[PBEsol] RhPt2ZnO6 [Cmmm] (remark: doubtful: the k-mesh, or the interpolation on it, may be too coarse): maximum local spin moment = 0.275 μB
[LDA] Ga23GeSe12S12 [P31m, #157] (remark: doubtful): maximum local spin moment = 0.036 μB
[HSE06] BiTaO4 [P-1, #2], Cr at the Bi position (site 1 of 2), 1 in 4 (remark: doubtful: differences from other cells or methods may come from unequal k-meshes, smearings or other settings): maximum local spin moment = 2.625 μB
[HISS] U2BiN2 [I4/mmm]: maximum local spin moment = 1.525 μB
[rVV10] AgCrP2S6 [P2/c, #13] (remark: not the ground state): maximum local spin moment = 2.758 μB
[r2SCAN] InCrO2 [R-3m], (11-20) surface, 9.0 Å film: maximum local spin moment = 2.578 μB
[PBEsol] NaMgCuF6 [P312, #149], (11-20) face, 5.1 Å film: maximum local spin moment = 0.000 μB
[r2SCAN] NiAgCu5 [R3m, #160], (11-20) face, 3.9 Å film: maximum local spin moment = 0.768 μB
[r2SCAN] Hf2WTiO8 [Pm, #6], N at the O position (site 6 of 8), 1 in 16: maximum local spin moment = 0.608 μB
[r2SCAN] RbGeSbBr6 [P312, #149], neutral interstitial Li, 27-atom cell (remark: doubtful: the cell's symmetry or starting geometry may have kept it from a lower structure): maximum local spin moment = 0.454 μB
[HISS] zircon-type YbVO4: maximum local spin moment = 0.959 μB
[r2SCAN+rVV10] CrSCl [Pmmn, #59]: maximum local spin moment = 2.885 μB
[HSE06] FeCo3Ga2 [P4/mmm, #123], Mn at the Fe position, 1 in 4: maximum local spin moment = 3.607 μB
[PBEsol] Ba2PrSbO6 [R-3, #148]: maximum local spin moment = 1.772 μB
[rVV10] RbVOBr4 [C2, #5], neutral interstitial H, 28-atom cell (remark: doubtful: differences from other cells or methods may come from unequal k-meshes, smearings or other settings): maximum local spin moment = 0.674 μB
[DD-RSH-CAM] SiO2 [P1], Nb substituting for Si (site 2 of 4), 25% Nb (remark: doubtful: differences from other cells or methods may come from unequal k-meshes, smearings or other settings): maximum local spin moment = 0.480 μB
[rev-vdW-DF2] Hf4S2Se5Te [Pm], neutral Te vacancy, 48-atom cell: maximum local spin moment = 0.011 μB
[AM05] ZnFePO5 [P-1, #2]: maximum local spin moment = 3.741 μB
[HISS] double perovskite La2CoPtO6, (010) face, 5.8 Å film: maximum local spin moment = 2.998 μB
[TM] La3Fe5O12 garnet: maximum local spin moment = 3.716 μB
[BEEF-vdW] V5S8 [C2/m] (remark: doubtful: the moment doesn't fit the electron count, so bands are partly filled on this k-mesh): maximum local spin moment = 1.709 μB [experimental value: ordered moment 1.5 μB (for V, neutron diffraction)]
[HISS] U2N2Te [P-3m1, #164]: maximum local spin moment = 1.654 μB
[r2SCAN+D3(BJ)] Pt6Pd6S23Cl [Cm, #8]: maximum local spin moment = 0.188 μB
[HSE06] Ca2ScMoO6 [C2/m, #12]: maximum local spin moment = 0.808 μB
[PBEsol] UIn3 [Pm-3m], Ga substituting for In, 1 in 24 (remark: doubtful: the result may have an error that comes from the set-up or the analysis): maximum local spin moment = 2.395 μB
[HSE06] PuTe [Fm-3m]: maximum local spin moment = 5.329 μB
[PBEsol] ZnB2C8N8, neutral C vacancy (site 1 of 2) in a sheet, 19-atom cell (remark: doubtful: two programs disagree under PBEsol): maximum local spin moment = 0.659 μB
[PBEsol] sanguite (KCuCl3) [P21/c], (010) surface, 13.7 Å film (remark: not the ground state): maximum local spin moment = 0.489 μB
[TM] Pu2O2S [P-3m1, #164]: maximum local spin moment = 4.911 μB
[PBEsol] Mg2Cr2O7, (110) thin film, about 15 Å thick (on the ordered crystal's own axes): maximum local spin moment = 1.202 μB
[r2SCAN-L] Sc2VAlO6 [R3, #146]: maximum local spin moment = 1.762 μB
[mTASK] YMn3Al2Ga2O12 [C2/m, #12] (remark: not the ground state): maximum local spin moment = 3.966 μB